DFT results

## ordered GaTe0.5S0.5 (P3m1, trigonal), P3m1 atomic arrangement with 17% mixed pairs
HSE06+D3 results
volume: 26 Å3/atom

## C14H8Hg2I4S6 (P-1), +1.5% biaxial strain in the (001) plane
r2SCAN+D3(BJ) results
volume: 18 Å3/atom
measured: unstrained C14H8Hg2I4S6 (P-1): volume 17.91 Å³/atom (100 K, diffraction)